luzonite-type In$_{0.25}$Ga$_{0.75}$P [P$\bar{4}$3m, no. 215] by r²SCAN -> modulus of rigidity (G) 50 GPa, modulus of elasticity 124 GPa
Nb$_{2}$S$_{3}$ [R$\bar{3}$m, no. 166] by HSE06+D3 -> total magnetic moment per atom 0.00 Bohr magnetons per atom
half-Heusler SnCoNb by DD-r²SCANH with spin-orbit coupling -> calculated band gap 1.33 eV
SnBaP$_{2}$ [I$\bar{4}$2d, no. 122] by HSE06+D3 -> calculated band gap 1.39 eV
stibiocolumbite (NbSbO$_{4}$) by HSE06 -> calculated E$_{g}$^dir 3.74 eV [experiment: band gap = 3.1 eV (powder, diffuse reflectance)]
Ti$_{2}$LiN$_{3}$ [Immm, no. 71] by a learned potential, quasi-harmonic to first order, on a structure that the potential relaxed and DFT didn't -> average linear thermal expansion coefficient at 300 K (machine-learning potential) 12.3 ppm/K, average linear CTE (300–1000 K, MLIP) 14.2 ppm/K, average Grüneisen parameter at 300 K from a machine-learning potential 2.46, thermal pressure coefficient at 300 K from a machine-learning potential 7.88 MPa/K, MLIP-predicted coefficient of thermal expansion α$_{a}$ at 300 K 11.8 ppm/K, coefficient of thermal expansion in the b direction at 300 K calculated with a machine learning interatomic potential 11.2 ppm/K
Ba3InP3 [Cmce] by r²SCAN -> modulus of rigidity (G) 18 GPa, modulus of elasticity 46 GPa
Rb3Ta3O6(BO3)2 [P-62m] by r²SCAN -> calculated band gap 3.18 eV
Nb6InSb [Pm-3] by r²SCAN (remark: the magnetic order is undecided) -> total magnetic moment per atom 0.07 Bohr magnetons per atom
rhodium(III) oxide [Pbca, no. 61] by a fit to the RPA's screening (on r²SCAN's bands) -> inverse screening length 1.49 Å⁻¹
ordered Hg$_{0.5}$Cd$_{0.25}$Zn$_{0.25}$Te [P$\bar{4}$2m, no. 111] by r²SCAN+rVV10 -> bulk modulus 45 GPa
SiPO$_{3}$N(1 1 0) [P1, no. 1] by r²SCAN -> surface energy 1.56 J m⁻²
ordered NiTa$_{0.25}$Nb$_{0.75}$SbO$_{6}$ [P2, no. 3], gap: HSE06, wavelength: 193, period: 100, width: 30, height: 150 by r²SCAN+U with the gap of HSE06, with independent particles -> thin-film refractive index (n) at λ = 193 nm 2.30, extinction coefficient k of the film at 193 nm 1.20
K$_{2}$SiN$_{2}$ [I$\bar{4}$2d, no. 122] by r²SCAN -> total magnetic moment per atom 0.00 Bohr magnetons per atom
TaMo3 [Fm-3m], spin-orbit: if heavy by the Boltzmann equation for a metal (on r²SCAN's electron-phonon coupling, with PBEsol's spin-orbit correction) -> phonon contribution to the electrical resistivity at 300 K at the r2SCAN level, with any spin-orbit coupling (SOC) correction included 6.33 μΩ·cm, lowest principal value of ρ$_{e}$-ph at 300 K from r2SCAN with any correction for spin-orbit interaction 6.33 μΩ·cm, r2SCAN electrical resistivity anisotropy ratio (max/min, including any SOC correction) 1.00, electron mean free path λ at 300 K (r2SCAN, with any SOC correction) 14.4 nm, τ$_{Drude}$ (300 K, r2SCAN, SOC-corrected where applicable) 15.3 fs, ρ(300 K) for 8 nm × 8 nm wire (r2SCAN, SOC-corrected where applicable) 17.4 μΩ·cm
ZnSi$_{2}$Te(01$\bar{1}$2) [R3m, no. 160] by r²SCAN+rVV10 (remark: may be polar) -> surface energy 0.88 J m⁻²
HgTe$_{9}$ [C2, no. 5] by r²SCAN+rVV10 -> ρ 6.66 g cm⁻³, signed distance to the hull of all other phases (positive above) 4 meV/atom, E$_{coh}$ per atom 2.33 eV/atom
NiV$_{4}$B$_{4}$(1 4 1) [Immm, no. 71], no spin by PBEsol -> surface energy 3.50 J m⁻²
TlRh$_{6}$Mg$_{5}$ [Immm, no. 71] by r²SCAN -> total magnetic moment per atom 0.00 Bohr magnetons per atom
YSiHBrF$_{3}$ [P2/m, no. 10] by HSE06 -> calculated E$_{g}$^dir 3.28 eV, calculated E$_{g}$ (with SOC) 3.28 eV
RbCrVO3F3 [Pnma] by r²SCAN+U -> ρ 3.93 g cm⁻³, signed distance to the hull of all other phases (positive above) 8 meV/atom
Mg3NiSi2O8 [R-3m] by r²SCAN+U -> ρ 4.01 g cm⁻³, signed distance to the hull of all other phases (positive above) 40 meV/atom
TiTa3O6 [R-3], temperature: 300, grain: 50 by Boltzmann equation in PET-MAD, on a structure that the potential relaxed and DFT didn't -> coherence (tunnelling) conductivity normalised to total κ$_{L}$ at 300 K (BTE, MLIP force constants) 3.29 %, 4ph share of the total scattering rate of heat-carrying phonons at 300 K (phonon BTE with an ML potential) 4.4 %, κ-weighted median phonon MFP (MLIP, BTE, 300 K) 61.8 nm, κ$_{L}$ along a at 300 K (MLIP, BTE) 5.26 W/(m K), b-axis lattice thermal conductivity at 300 K (machine-learned interatomic potential, phonon BTE) 5.26 W/(m K), MLIP-based BTE lattice thermal conductivity along c at 300 K 6.80 W/(m K)
AlAgP$_{2}$Se$_{6}$ [P$\bar{3}$1c, no. 163] by HSE06 -> formation energy from the elements -0.40 eV/atom